First-principles data

With PBE, we obtain for Bi2ScAlO6 (P4/mmm) a volume of 12.3 Å³/atom.

With PET-MAD-S 1.6 (machine-learned potential), we obtain for cubic AuLi2Sb (F-43m) a volume of 17.5 Å³/atom. Experimentally, it has a volume of 16.71 Å³/atom (diffraction).

Calculations on orthorhombic Se2MoO9 (Cmmm) (at a pressure of 9 GPa) with PBEsol yield a volume of 12.3 Å³/atom.

Calculations on cubic AlAgSc2 (F-43m) with SCAN yield a volume of 19.3 Å³/atom.

Calculations on tetragonal ScLaB4C4 (P4/m) with MACE-MPA-0 (machine-learned potential) yield a volume of 10.3 Å³/atom.

Calculations on double perovskite WNiBa2O6 with r2SCAN yield a volume of 13.2 Å³/atom. As measured, it has a volume of 13.12 Å³/atom (diffraction).

With PET-OMat-S (machine-learned potential), we obtain for rhombohedral Pb2SSe (R-3m) a volume of 28.5 Å³/atom.

With PET-OMat-S (machine-learned potential), we obtain for monoclinic Sn2CuAg5 (Pm) (+0.5% uniaxial deformation along [100]) a volume of 18.7 Å³/atom.